Simulation summary

As measured, SiO2 (P41212) has a volume of 14.35 Å³/atom (diffraction).
Q: What does PET-OMat-S (machine-learned potential) give for alpha-cristobalite silicon dioxide?
A: The cell volume per atom is 15.3 Å3/atom.

Task: estimate the SevenNet-l3i5+D3(BJ) (machine-learned potential) result for RbAlHf2S4O2 [Cmmm, No. 65].
Answer: cell volume per atom 20.4 Å3/atom

Task: estimate the PBEsol result for SnGe2O6 [C2/c, No. 15].
Answer: cell volume per atom 13.5 Å3/atom

Q: What does SevenNet-0 (machine-learned potential) give for NiPt3GeSi3 [Pm, No. 6]?
A: The cell volume per atom is 14.9 Å3/atom.

Task: estimate the PBEsol result for TaW2Mo [Cmm2, No. 35].
Answer: cell volume per atom 16.0 Å3/atom

In the lab, Ca3BN3 (P4/mmm) shows a volume of 14.78 Å³/atom (diffraction).
Q: What does PBEsol give for Ca3BN3 [P4/mmm, No. 123]?
A: The cell volume per atom is 14.3 Å3/atom.

Q: What does MACE-MPA-0 (machine-learned potential) give for ZrTi2GeO8 [Pm, No. 6]?
A: The cell volume per atom is 18.0 Å3/atom.

Experiment gives RhIn (Pm-3m) a volume of 16.32 Å³/atom (diffraction).
Q: What does PBEsol give for CsCl-type RhIn [Pm-3m]?
A: The cell volume per atom is 16.2 Å3/atom.

Experimentally, GeSe (Pnma) has a volume of 22.57 Å³/atom (diffraction).
Task: estimate the rev-vdW-DF2 result for rhombohedral germanium monoselenide [R3m, No. 160].
Answer: cell volume per atom 23.2 Å3/atom

Q: What does PET-OMat-S (machine-learned potential) give for GaAl5AsP5 [Cm, No. 8]?
A: The cell volume per atom is 16.9 Å3/atom.

Q: What does PBE give for ordered Sc0.5In0.5N [P4/mmm, No. 123]?
A: The cell volume per atom is 12.3 Å3/atom.

Task: estimate the PET-OMat-S (machine-learned potential) result for Ni2GeSi [P21].
Answer: cell volume per atom 12.3 Å3/atom